DFT results

formula; space group; case; measured; method; remark; result
Co2PtCu8; C2/m; -; -; EAM (force field); -; volume per atom 11.6 Å³/atom
SrSc2HfO6; P4/mmm; -; -; MACE-MPA-0+D3(BJ) (machine-learned potential); -; volume per atom 12.7 Å³/atom
NaLaTi2O6; P4/mmm; -; -; B3LYP; -; computed E_g^dir 3.918 eV
monoclinic C6H4BCl3N2Se; C2/m, #12; -; -; r2SCAN+D3(BJ)+SOC; doubtful; harmonic mean of the directional hole effective masses 2.422 m_e
orthorhombic V2NbAs; Cmcm, #63; -; -; PET-MAD-S 1.6 (machine-learned potential); -; E_form -0.45 eV/atom
Ge3Sn2S3Se7; P3m1; -; -; DFT-LDA; doubtful: it includes the strain energy of another functional's geometry; E_form -0.26 eV/atom
Ti6O; P-31c; -2% biaxial strain in the (0001) plane; -; r²SCAN; -; strain along the (0001) plane normal 1.122 %
La2MnZnAs2S2; P-4m2; -; -; PBEsol+SOC; -; net spin moment 0.00 Bohr magnetons per atom
orthorhombic GeS; Pnma; -; hole mass 1.59 m_e (orthorhombic layered, along b, 77 K, ARPES); rev-vdW-DF2; -; "harmonic mean of the directional hole effective masses 0.447 m_e; median optical transition energy 3.651 eV"
triclinic Sn2AgScSe4; P-1, #2; ordered, space group P-1; -; r²SCAN; -; "density 5.892 g/cm^3; ⟨d_NN⟩ 2.788 Å; a-axis length 8.296 Å; cell length b 8.337 Å; lattice constant c 10.76 Å"
Ti4IrNi3; R-3m; +0.8% biaxial strain in the (0001) plane; -; r²SCAN; -; strain along the (0001) plane normal -0.923 %
MnMo5; Cmmm; -; -; DFT-LDA; not the ground state; "DOS within ~0.2 eV of E_F 1.018 states/eV per atom; spin polarisation near the Fermi level 10.08 %; max. atomic spin moment m_s 0.293 μ_B"
half-Heusler PtTbSb; -; -; -; PBEsol+U+SOC; -; "max. atomic spin moment m_s 5.874 μ_B; maximum on-site orbital magnetic moment (absolute value) 1.421 μ_B"
orthorhombic Al2Fe3Mn; Cmmm, #65; external pressure of 4 GPa; -; GGA-PBEsol; -; "a-axis length 3.982 Å; cell length b 11.89 Å; lattice constant c 2.781 Å; density 6.973 g/cm^3; ⟨d_NN⟩ 2.393 Å; shortest Mn–neighbor distance in the first coordination shell 2.365 Å"
zircon-type CrLuO4; -; ferromagnetic order; -; r²SCAN; -; "DOS within ~0.4 eV of E_F 0.346 states/eV per atom; spin polarisation near the Fermi level 99.95 %; max. atomic spin moment m_s 1.032 μ_B"
orthorhombic CoMnB2; Pmc21, #26; external pressure of 2 GPa; -; r²SCAN; -; "DOS within ~0.2 eV of E_F 0.397 states/eV per atom; spin polarisation near the Fermi level -50.19 %; max. atomic spin moment m_s 2.245 μ_B; orbital magnetic moment μ_L of the most magnetic species 0.013 μ_B"